Calculated properties

1. Co2NbZr2 in Immm, orthorhombic, biaxial ε_∥ = +2.4%, (001) plane: PBEsol (remark: without LO-TO splitting) top zone-centre optical mode 231 cm-1
2. Ca2PdAu in Fm-3m, +1% biaxial strain in the (110) plane: AM05 (remark: without LO-TO splitting) top zone-centre optical mode 214 cm-1
3. BeCsBrCl2 in Cc, monoclinic: r2SCAN (remark: without LO-TO splitting) top zone-centre optical mode 600 cm-1
4. HfMnBr6 in R-3, rhombohedral: PBEsol (remark: without LO-TO splitting) top zone-centre optical mode 208 cm-1
5. Ca2V2O7 (calcium pyrovanadate) in C2/m, monoclinic: r2SCAN+D3(BJ) (remark: without LO-TO splitting) top zone-centre optical mode 939 cm-1
6. AuNa4RbP2 in R-3m, rhombohedral: HSE06 (remark: without LO-TO splitting) top zone-centre optical mode 311 cm-1
7. OsThH6 in R-3m, rhombohedral, at a pressure of 6 GPa: r2SCAN (remark: without LO-TO splitting) top zone-centre optical mode 2152 cm-1
8. Sr4AsBiO in I4mm, tetragonal, fixed Sr4SbBiO cell: r2SCAN (remark: without LO-TO splitting) top zone-centre optical mode 299 cm-1
9. Cu4Au in I4/m, tetragonal: HSE06 (remark: without LO-TO splitting) top zone-centre optical mode 194 cm-1
10. Pt4Cu in I4/m, tetragonal, biaxial ε_∥ = +1.6%, (001) plane: MEAM (force field) (remark: without LO-TO splitting) top zone-centre optical mode 168 cm-1
11. AuNb4 in C2/m, monoclinic: MACE-MPA-0 (machine-learned potential) (remark: without LO-TO splitting) top zone-centre optical mode 202 cm-1
12. CdNaCsO2 in C2/m, monoclinic: MACE-MPA-0 (machine-learned potential) (remark: without LO-TO splitting) top zone-centre optical mode 436 cm-1
13. Al4N2PAs in I-4, tetragonal: PBEsol (remark: without LO-TO splitting) top zone-centre optical mode 616 cm-1
14. RuSc2PbO6 in R3, rhombohedral: r2SCAN (remark: without LO-TO splitting) top zone-centre optical mode 630 cm-1
15. Ba2CdTeO6 in R-3, +3.6% biaxial strain in the (0001) plane, other dimensions held: PBEsol (remark: without LO-TO splitting) top zone-centre optical mode 625 cm-1 [measured: unstrained Ba2CdTeO6 (Fm-3m): highest zone-centre phonon = 745 cm⁻¹ (powder, Raman)]
16. CoFe2Mn in R-3m, rhombohedral: MEAM (force field) (remark: without LO-TO splitting) top zone-centre optical mode 288 cm-1
17. RbIn2BiI6 in R3: r2SCAN (remark: without LO-TO splitting) top zone-centre optical mode 106 cm-1
18. HgCu2BrCl2I in P1, triclinic, biaxial ε_∥ = -0.8%, (001) plane: PET-OMat-S (machine-learned potential) (remark: without LO-TO splitting) top zone-centre optical mode 221 cm-1
19. Al2CuIrRu2 in F222, orthorhombic: PBEsol (remark: without LO-TO splitting) top zone-centre optical mode 394 cm-1
20. CuCsSe in Cmcm, orthorhombic, under uniaxial strain of +1.2% in the [100] direction: LDA (remark: without LO-TO splitting) top zone-centre optical mode 349 cm-1
21. Ti5Pd in Cmmm: PBEsol (remark: without LO-TO splitting) top zone-centre optical mode 274 cm-1
22. BaRa3O4 in Cmmm, orthorhombic: r2SCAN+D4 (remark: without LO-TO splitting) top zone-centre optical mode 383 cm-1
23. Sn2Ir2Cd in P-3m1, trigonal, biaxial ε_∥ = +3%, (0001) plane: HSE06 (remark: without LO-TO splitting) top zone-centre optical mode 211 cm-1
24. BaSrMo2O8 in Pm, +1.6% biaxial strain in the (100) plane, other dimensions held: r2SCAN (remark: without LO-TO splitting) top zone-centre optical mode 918 cm-1 [measured: unstrained BaSrMo2O8 (alloy, I41/a): highest zone-centre phonon = 892 cm⁻¹ (FT-Raman)]